{"compound": "AlBN2", "space_group": "P3m1", "method": "GW (G0W0@PBE)", "calculated electronic band gap [eV]": 5.4}
{"compound": "NbMoSe4", "space_group": "Cm", "system": "under uniaxial strain of -0.75% in the [100] direction", "method": "rev-vdW-DF2", "calculated electronic band gap [eV]": 0.0}
{"compound": "Ta2NbVO10", "space_group": "Pm", "system": "+1.5% uniaxial strain along [001]", "method": "PBE", "calculated electronic band gap [eV]": 1.5}
{"compound": "wurtzite GaSb", "space_group": "P63mc", "system": "biaxial ε∥ = +0.5%, (0001) plane", "method": "PBE0", "calculated electronic band gap [eV]": 1.3, "observed": "GaSb (P63mc): band gap = 0.84 eV (nanostructure, monochromated valence EELS onset)"}
{"compound": "MgSnN2", "space_group": "P-6m2", "method": "PBE", "calculated electronic band gap [eV]": 0.0, "observed": "MgSnN2 (alloy, Fm-3m): band gap = 2.3 eV"}
{"compound": "CdHgS2", "space_group": "Cm", "system": "+1% uniaxial strain along [100]", "method": "HSE06@PBE", "calculated electronic band gap [eV]": 1.2}
{"compound": "ordered Ga0.5In0.5N", "space_group": "P3m1", "method": "r²SCAN", "calculated electronic band gap [eV]": 0.7, "observed": "Ga0.5In0.5N (alloy, wurtzite, P63mc): band gap = 1.75 eV (film, 295 K, optical absorption)"}
{"compound": "ordered In0.75Ga0.25P", "space_group": "P-43m", "system": "under uniaxial strain of -3.6% in the [110] direction", "method": "PBE0@PBE", "calculated electronic band gap [eV]": 2.2, "observed": "In0.75Ga0.25P (P63mc): band gap = 1.6 eV (nanostructure, 10 K, photoluminescence assigned to band-to-band emission)"}
{"compound": "ordered ReS0.5Se0.5Te", "space_group": "P3m1", "method": "MS2", "calculated electronic band gap [eV]": 0.0}
{"compound": "CuAl4", "space_group": "R-3m", "method": "LDA", "calculated electronic band gap [eV]": 0.0}
{"compound": "Cr4AlS8", "space_group": "F-43m", "system": "on the lattice of Mo4AlS8", "method": "BLYP", "calculated electronic band gap [eV]": 0.0}
{"compound": "wurtzite Si0.5Ge0.5", "method": "WC", "calculated electronic band gap [eV]": 0.3, "observed": "Si0.5Ge0.5 (alloy, amorphous): optical gap = 1.45 eV (film, hydrogenated a-Si,Ge:H, about 50 at.% Ge, glow discharge, Tauc plot)"}